{"compound": "silicon carbide (SiC)", "space_group": "Imm2", "method": "LDA", "volume [Å³ per atom]": 11.2, "experiment": "SiC (R3m): volume = 10.33 Å³/atom (diffraction)"}
{"compound": "TiTaNb2C2", "space_group": "P3m1", "method": "r²SCAN+rVV10", "volume [Å³ per atom]": 13.8}
{"compound": "As1 Au1 O4", "space_group": "C2/c", "method": "GGA-PBEsol", "remark": "doubtful: it relaxed to a cell whose proportions differ from the given one's by over 8%", "highest zone-centre vibration of the computed cell [cm⁻¹]": 831.0}
{"compound": "B3Al2P4As", "space_group": "R3m", "method": "r²SCAN+D4", "density of states within about 0.2 eV of the Fermi level [states/eV per atom]": 0.078}
{"compound": "Be1 S3 Te2 Zn4", "space_group": "R3m", "method": "r²SCAN", "remark": "without LO-TO splitting", "highest zone-center phonon frequency [cm⁻¹]": 509}
{"compound": "Ti2InC MAX phase", "system": "uniaxial strain ∥ [0001]: -0.75%", "method": "HSE", "lowest optical phonon at the zone centre (negative if imaginary) [cm⁻¹]": 70.04}
{"compound": "Ti2ZrS4Se2", "space_group": "P3m1", "method": "rVV10", "density of states within about 0.2 eV of the Fermi level [states/eV per atom]": 0.216, "shear modulus (Hill average) [GPa]": 24.14, "Young's modulus (Hill average) [GPa]": 60.04, "elastic constant C11 [GPa]": 119.3, "elastic constant C12 [GPa]": 27.23, "elastic constant C13 [GPa]": 13.61}
{"compound": "MgCuAgSiSe4", "space_group": "I-4", "method": "r²SCAN+SOC", "volume [Å³ per atom]": 23.5}
{"compound": "NiAs-type TiSe", "space_group": "P63/mmc", "system": "+2% biaxial strain in the (11-20) plane", "method": "HISS", "density of states within about 0.2 eV of the Fermi level [states/eV per atom]": 0.262, "mean in-plane stress, positive in tension [GPa]": 4.449}
{"compound": "Ag2 Hf1 Li1 Na1 S4", "space_group": "P-42m", "method": "r²SCAN+D3(BJ)", "formation energy [eV per atom]": -1.14}
{"compound": "Sc2Se3", "space_group": "R-3c", "method": "revTPSS", "formation energy [eV per atom]": -1.76}
{"compound": "Cu1 Ni1 Pd1 Sn1", "space_group": "I-4m2", "method": "SevenNet-0 (machine-learned potential)", "shear modulus (Hill average) [GPa]": 23.11, "Young's modulus (Hill average) [GPa]": 65.92, "elastic constant C11 [GPa]": 176.9, "elastic constant C12 [GPa]": 142.6, "elastic constant C13 [GPa]": 135.6, "elastic constant C33 [GPa]": 164.6}
{"compound": "Li3 Tl1", "space_group": "Fm-3m", "system": "(111) plane strained biaxially by -0.5%", "method": "HSE", "volume [Å³ per atom]": 18.3, "experiment": "unstrained Li3 Tl1 (Fm-3m): volume = 18.55 Å³/atom (diffraction)"}
{"compound": "Ge1 I1 K1 O6", "space_group": "P312", "system": "uniaxial strain ∥ [1-100]: +1.2%", "method": "r²SCAN+D3(BJ)", "volume [Å³ per atom]": 14.5}
{"compound": "GeSnO4", "space_group": "P21/c", "method": "PET-OMAD-S+D3(BJ) (machine-learned potential)", "mean lattice thermal conductivity at 300 K [W/(m K)]": 19.74, "mean lattice thermal conductivity at 300 K with a single isotope of each element [W/(m K)]": 20.52}
{"compound": "Pb5SSe3Te", "space_group": "R3m", "method": "LDA", "formation energy [eV per atom]": -0.50}
{"compound": "ordered SnSe1.5S0.5", "space_group": "Fmm2", "system": "with the lattice vectors of Pb2Se3S", "method": "GGA-PBEsol", "mean distance to the nearest neighbour [Å]": 2.582, "mean distance from the Sn site to its 8 nearest neighbours [Å]": 3.127}
{"compound": "TiAg2", "space_group": "Cmcm", "method": "OFR2", "remark": "not the ground state; doubtful: it includes the strain energy of another functional's geometry", "formation energy [eV per atom]": 0.01}
{"compound": "chromium ditelluride (CrTe2)", "space_group": "Pa-3", "method": "HISS", "computed band gap [eV]": 0.00}
{"compound": "silicon tetrabromide (SiBr4)", "space_group": "I-42m", "system": "under 2 GPa", "method": "evGW@r²SCAN", "computed band gap [eV]": 7.37}
{"compound": "rocksalt quicklime", "system": "uniaxial strain ∥ [110]: +3%", "method": "rigid-ion Morse (force field)", "energy relative to the unstrained cell [meV/atom]": 5.179, "uniaxial stress, positive in tension [GPa]": 4.073}
{"compound": "Au2ZnGa2", "space_group": "P-3m1", "method": "MACE-MPA-0 (machine-learned potential)", "bulk modulus [GPa]": 68}
{"compound": "nickel metasilicate (NiSiO3)", "space_group": "R-3", "method": "r²SCAN+SOC", "computed band gap [eV]": 2.52}
{"compound": "Be3Cd3SeTe5", "space_group": "P3m1", "method": "PET-MAD-S 1.6 (machine-learned potential)", "remark": "without LO-TO splitting", "highest zone-center phonon frequency [cm⁻¹]": 493}